[OFR2] Pt₃Mg₂Cu (space group P3̄m1): electronic DOS in a window of about ±0.2 eV centered on the Fermi energy = 0.485 states/eV per atom
[MN15-L] ordered Sn₀.₂₅Ge₀.₇₅ (space group P4̄m2), (001) plane strained biaxially by +1%, remaining dimensions unchanged: electronic DOS in a window of about ±0.2 eV centered on the Fermi energy = 0.021 states/eV per atom
[LDA] Ti₂Cr (space group Cmcm), uniaxially strained by +2.4% along [010], zero transverse strain: electronic DOS in a window of about ±0.2 eV centered on the Fermi energy = 1.519 states/eV per atom
[PBEsol] L12 Mn₃Ge, under uniaxial strain of -1.2% in the [001] direction: electronic DOS in a window of about ±0.2 eV centered on the Fermi energy = 1.119 states/eV per atom, average Fermi velocity = 1.875 10⁵ m/s, spin polarisation near the Fermi level = 62.68 %, largest local spin magnetic moment μ_spin = 1.690 μB, elastic strain energy = 0.309 meV/atom, longitudinal stress in uniaxial tension (+) or compression (−) = -0.766 GPa [expt.: unstrained Mn3Ge (Pm-3m): ordered moment 0.87 μB (powder, for Mn, saturation magnetisation per Mn)]
[r2SCAN] LaAu2Sn2 (space group P21/m) (remark: doubtful): electronic DOS in a window of about ±0.2 eV centered on the Fermi energy = 0.347 states/eV per atom
[LDA] YWO₄ (space group Cmmm) (remark: doubtful: a missing or small moment may come from starting with too little spin, or none): electronic DOS in a window of about ±0.2 eV centered on the Fermi energy = 0.438 states/eV per atom
[TPSS] TiPt₅P (space group P4/mmm): electronic DOS in a window of about ±0.2 eV centered on the Fermi energy = 0.615 states/eV per atom
[r²SCAN+rVV10] YPd5Ge (space group P4/mmm): electronic DOS in a window of about ±0.2 eV centered on the Fermi energy = 0.146 states/eV per atom
[PBEsol] Nb₂Pt (space group I4/mcm), at a pressure of 9 GPa: electronic DOS in a window of about ±0.2 eV centered on the Fermi energy = 0.942 states/eV per atom
[HSE06] CoNiCuAl3 (space group P3m1), -0.8% biaxial strain in the (11-20) plane: electronic DOS in a window of about ±0.2 eV centered on the Fermi energy = 0.271 states/eV per atom
[r2SCAN] Fe2CoSi (space group F-43m), on the lattice of Fe2CoGe: electronic DOS in a window of about ±0.2 eV centered on the Fermi energy = 0.653 states/eV per atom, average Fermi velocity = 3.739 10⁵ m/s, spin polarisation near the Fermi level = -36.36 %, largest local spin magnetic moment μ_spin = 2.873 μB
[r2SCAN] Sc₂N (space group P6₃mc), biaxially strained by +1.2% in the (112̄0) plane: electronic DOS in a window of about ±0.2 eV centered on the Fermi energy = 0.725 states/eV per atom, elastic strain energy = 3.323 meV/atom, average in-plane stress (tensile positive) = 2.655 GPa